Calculated properties

According to rSCAN, Al6P5N in P31m has a calculated maximum gap around the Fermi energy of 1.882 eV and a calculated E_LUMO − E_HOMO of 1.882 eV.

At the GGA-PBEsol level, a neutral Li interstitial in BaGa4Se7 in Pc (24-atom cell) shows a calculated maximum gap around the Fermi energy of 1.285 eV and a calculated E_LUMO − E_HOMO of 0.000 eV. In experiments on undoped BaGa4Se7 (Pc), the band gap is 2.73 eV.